Q: What does r2SCAN give for B2 YRh (Pm-3m)?
A: The lattice parameter along the a axis is 3.416 angstrom.
When it is measured, a = 3.407 Å (B2 (CsCl type), superlattice lines not detected).

Task: estimate the MS2 result for B20 cobalt monosilicide.
Answer: lattice parameter along the a axis 4.382 angstrom
When it is measured, a = 4.447 Å (FeSi type (B20), X-ray diffraction).

Q: What does r2SCAN give for RbAg2SbS4 (P3221)?
A: The lattice parameter along the a axis is 6.672 angstrom and the c-axis length is 16.770 angstrom.
In the lab, it shows a = 6.63, c = 16.7 Å (crystal structure determination).

Task: estimate the r2SCAN+D4 result for hexagonal Zr₅Sn₃ (P6₃/mcm).
Answer: lattice parameter along the a axis 8.506 angstrom and c-axis length 5.782 angstrom
When it is measured, a = 8.46, c = 5.78 Å (D8_8 type, single crystal, X-ray diffraction).

Task: estimate the HSEsol result for awaruite (FeNi₃).
Answer: lattice parameter along the a axis 3.514 angstrom
In experiments on it, a = 3.555 Å (L1_2).

Task: estimate the RPBE result for TbB2 (P6/mmm).
Answer: lattice parameter along the a axis 3.327 angstrom and c-axis length 3.928 angstrom
As measured, TbB2 (P6/mmm) has a = 3.29, c = 3.878 Å (AlB2 type).

Q: What does r2SCAN give for trigonal SrBi₂O₆ (P-31m)?
A: The lattice parameter along the a axis is 5.574 angstrom.
In the lab, it shows a = 5.541, c = 5.34 Å (diffraction).

Q: What does r2SCAN give for rhombohedral potassium metaborate (KBO₂) (R-3c)?
A: The lattice parameter along the a axis is 12.768 angstrom and the c-axis length is 7.253 angstrom.
As measured, it has a = 12.76, c = 7.34 Å (diffraction).

Task: estimate the revPBE+D3 result for Heusler Pd₂HfAl (Fm-3m).
Answer: lattice parameter along the a axis 6.330 angstrom
In the lab, it shows a = 6.376 Å (polycrystal, powder XRD).

Q: What does r2SCAN0 give for triclinic Na₂Be₄(B₂O₅)(BO₃)₂ (P1)?
A: The lattice parameter along the a axis is 8.782 angstrom, the lattice parameter b is 12.677 angstrom, the c-axis length is 15.138 angstrom, the α is 90.00 °, the crystallographic angle β is 89.98 ° and the γ is 69.65 °.

Q: What does OFR2 give for L12 LuPt₃ (Pm-3m)?
A: The lattice parameter along the a axis is 4.033 angstrom.
Measurements on it find a = 4.027 Å (diffraction).

Task: estimate the r2SCAN result for orthorhombic YNiAl₂ (Cmcm).
Answer: lattice parameter along the a axis 4.031 angstrom, lattice parameter b 10.296 angstrom and c-axis length 6.835 angstrom

Task: estimate the r2SCANh result for orthorhombic GdScS₃ (Pnma).
Answer: lattice parameter along the a axis 7.051 angstrom, lattice parameter b 9.524 angstrom and c-axis length 6.418 angstrom
Experimentally, it has a = 7.036, b = 9.457, c = 6.383 Å (diffraction, on the paper's own axes).

Q: What does PBEsol give for orthorhombic titanium oxybromide (TiOBr) (Pmmn)?
A: The lattice parameter along the a axis is 3.336 angstrom, the lattice parameter b is 4.003 angstrom and the c-axis length is 8.165 angstrom.
When it is measured, a = 3.485 Å (short in-plane axis, on the paper's own axes).

Q: What does AM05 give for CeCo3B2 (P6/mmm)?
A: The lattice parameter along the a axis is 4.969 angstrom and the c-axis length is 2.981 angstrom.
Experiment gives CeCo3B2 (P6/mmm) a = 5.057 Å (298 K).

Q: What does revPBE+D3 give for cubic Laves phase yttrium dialuminide?
A: The lattice parameter along the a axis is 7.745 angstrom.
When it is measured, a = 7.857 Å.

Task: estimate the B3LYP result for α-tungsten monoboride.
Answer: lattice parameter along the a axis 3.148 angstrom and c-axis length 17.042 angstrom
In the lab, WB (I41/amd) shows a = 3.115, c = 16.92 Å (α-MoB type, tetragonal).

Q: What does optB88-vdW give for hexagonal cesium arsenide (Cs₃As) (P6₃cm)?
A: The lattice parameter along the a axis is 10.734 angstrom and the c-axis length is 11.164 angstrom.
Experimentally, it has a = 10.783, c = 11.147 Å (single crystal, 293 K, single-crystal X-ray diffraction).

Q: What does BLYP give for FeTe2O5Br (P21/c) (remark: it relaxed far from the starting structure)?
A: The lattice parameter along the a axis is 22.173 angstrom, the lattice parameter b is 6.780 angstrom, the c-axis length is 15.195 angstrom and the crystallographic angle β is 101.61 °.

Q: What does PBEsol give for tetragonal BaNd₂ZnO₅ (I4/mcm)?
A: The lattice parameter along the a axis is 6.718 angstrom and the c-axis length is 11.497 angstrom.
In the lab, it shows a = 6.763, c = 11.542 Å (300 K, neutron and synchrotron X-ray powder diffraction).

Task: estimate the LAK result for Co2B (I4/mcm).
Answer: lattice parameter along the a axis 5.012 angstrom and c-axis length 4.305 angstrom
When Co2B (I4/mcm) is measured, a = 5.006, c = 4.212 Å (tetragonal).

Task: estimate the r2SCAN result for Cu2ZnSnSe4 (I-42m).
Answer: lattice parameter along the a axis 5.692 angstrom and c-axis length 11.422 angstrom
As measured, Cu2ZnSnSe4 (I-42m) has a = 5.688, c = 11.338 Å (diffraction).

Task: estimate the r2SCAN+D3 result for monoclinic lanthanum calcium oxyborate (Ca₄LaO(BO₃)₃) (Cm).
Answer: lattice parameter along the a axis 8.121 angstrom, lattice parameter b 15.989 angstrom, c-axis length 3.614 angstrom and crystallographic angle β 101.39 °
As measured, Ca4LaO(BO3)3 (Cm) has a = 8.166, b = 16.076, c = 3.631 Å (295 K, powder XRD, on the paper's own axes).

Q: What does r2SCANh give for orthorhombic osmium diantimonide (OsSb₂) (Pnnm)?
A: The lattice parameter along the a axis is 5.947 angstrom, the lattice parameter b is 6.701 angstrom and the c-axis length is 3.227 angstrom.
When it is measured, a = 5.941, b = 6.687, c = 3.211 Å (diffraction, on the paper's own axes).